Ga$_{4}$PAs$_{3}$ (Amm2) was studied in GFN1-xTB (tight binding), where its modulus of rigidity (Hill average) equals 30.28 GPa, its Young's modulus (Voigt–Reuss–Hill average) equals 77.75 GPa, its ν$_{VRH}$ equals 0.284, its empirically estimated Vickers hardness equals 4.572 GPa, its polycrystalline longitudinal elastic wave velocity v$_{l}$ equals 4.622 km s⁻¹ and its transverse sound velocity v$_{t}$ of the polycrystalline aggregate equals 2.538 km s⁻¹. cubic SrTiO3 (Pm-3m) was studied in PW91, where its modulus of rigidity (Hill average) equals 114.4 GPa, its Young's modulus (Voigt–Reuss–Hill average) equals 281.1 GPa, its elastic stiffness constant C$_{11}$ equals 325.7 GPa, its elastic stiffness constant C$_{12}$ equals 96.27 GPa and its elastic stiffness constant C$_{44}$ equals 114.1 GPa. Experiment gives it a shear modulus of 117 GPa (perovskite, isotropic aggregate), a Young's modulus of 285 GPa, a C11 of 318.1 GPa (cubic, single crystal), a C12 of 102.7 GPa (single crystal, 300 K) and a C44 of 123.6 GPa (single crystal, 293 K, ultrasonic). Within PET-OMat-S (machine-learned potential), PbSn$_{4}$Si$_{3}$ (Pmm2) is found to have a modulus of rigidity (Hill average) of 20.45 GPa, a Young's modulus (Voigt–Reuss–Hill average) of 53.09 GPa, a ν$_{VRH}$ of 0.298, a polycrystalline longitudinal elastic wave velocity v$_{l}$ of 3.696 km s⁻¹, a transverse sound velocity v$_{t}$ of the polycrystalline aggregate of 1.983 km s⁻¹ and a Debye temperature derived from elastic moduli of 210.8 K. Within MACE-MPA-0 (machine-learned potential), InAgNi$_{2}$ (P$\bar{6}$m2) is found to have a modulus of rigidity (Hill average) of 31.00 GPa, a Young's modulus (Voigt–Reuss–Hill average) of 83.90 GPa, an elastic stiffness constant C$_{11}$ of 126.6 GPa, an elastic stiffness constant C$_{12}$ of 73.81 GPa, an elastic stiffness constant C$_{13}$ of 72.20 GPa and an elastic stiffness constant C$_{33}$ of 176.9 GPa. Within PET-OMat-S (machine-learned potential), MnCaAsBr (Pmm2) (remark: not the ground state) is found to have a modulus of rigidity (Hill average) of 16.68 GPa, a Young's modulus (Voigt–Reuss–Hill average) of 43.02 GPa, a ν$_{VRH}$ of 0.289, a polycrystalline longitudinal elastic wave velocity v$_{l}$ of 3.701 km s⁻¹, a transverse sound velocity v$_{t}$ of the polycrystalline aggregate of 2.015 km s⁻¹ and a Debye temperature derived from elastic moduli of 228.1 K. 2H-WTe2 (P63/mmc) was studied in rev-vdW-DF2, where its modulus of rigidity (Hill average) equals 30.51 GPa, its Young's modulus (Voigt–Reuss–Hill average) equals 71.95 GPa, its elastic stiffness constant C$_{11}$ equals 130.6 GPa, its elastic stiffness constant C$_{12}$ equals 25.44 GPa and its elastic stiffness constant C$_{13}$ equals 9.56 GPa. Measurements on WTe2 (Pmn21) find a Young's modulus of 149.1 GPa (monolayer). Ga$_{3}$In$_{4}$N$_{7}$ (R3m) was studied in PET-OMat-S (machine-learned potential), where its modulus of rigidity (Hill average) equals 67.55 GPa, its Young's modulus (Voigt–Reuss–Hill average) equals 173.2 GPa, its elastic stiffness constant C$_{11}$ equals 233.7 GPa, its elastic stiffness constant C$_{12}$ equals 82.18 GPa, its elastic stiffness constant C$_{13}$ equals 69.95 GPa and its elastic stiffness constant C$_{33}$ equals 284.1 GPa. Within SevenNet-0 (machine-learned potential), Ga$_{2}$CoLi (Fm$\bar{3}$m) is found to have a modulus of rigidity (Hill average) of 18.12 GPa, a Young's modulus (Voigt–Reuss–Hill average) of 51.42 GPa, an elastic stiffness constant C$_{11}$ of 112.0 GPa, an elastic stiffness constant C$_{12}$ of 101.9 GPa, an elastic stiffness constant C$_{44}$ of 39.41 GPa and a ν$_{VRH}$ of 0.419. Within PET-MAD-S 1.6 (machine-learned potential), ilmenite-type zinc metastannate (R$\bar{3}$) is found to have a modulus of rigidity (Hill average) of 53.75 GPa, a Young's modulus (Voigt–Reuss–Hill average) of 145.9 GPa, an elastic stiffness constant C$_{11}$ of 311.1 GPa, an elastic stiffness constant C$_{12}$ of 154.4 GPa, an elastic stiffness constant C$_{13}$ of 99.06 GPa and an elastic stiffness constant C$_{33}$ of 235.3 GPa. ZrLi$_{2}$CaS$_{4}$ (Pc) was studied in SevenNet-l3i5 (machine-learned potential), where its modulus of rigidity (Hill average) equals 20.74 GPa and its Young's modulus (Voigt–Reuss–Hill average) equals 54.86 GPa. Within PET-OMat-S (machine-learned potential), AlNiMnTa (F$\bar{4}$3m) is found to have a modulus of rigidity (Hill average) of 67.39 GPa, a Young's modulus (Voigt–Reuss–Hill average) of 181.0 GPa, an elastic stiffness constant C$_{11}$ of 238.5 GPa, an elastic stiffness constant C$_{12}$ of 169.0 GPa, an elastic stiffness constant C$_{44}$ of 104.8 GPa and a ν$_{VRH}$ of 0.343. Within GGA-PBEsol, HgMg$_{2}$STe$_{2}$ (P3m1) is found to have a modulus of rigidity (Hill average) of 13.22 GPa, a Young's modulus (Voigt–Reuss–Hill average) of 35.88 GPa, an elastic stiffness constant C$_{11}$ of 64.95 GPa, an elastic stiffness constant C$_{12}$ of 32.50 GPa and an elastic stiffness constant C$_{13}$ of 28.12 GPa.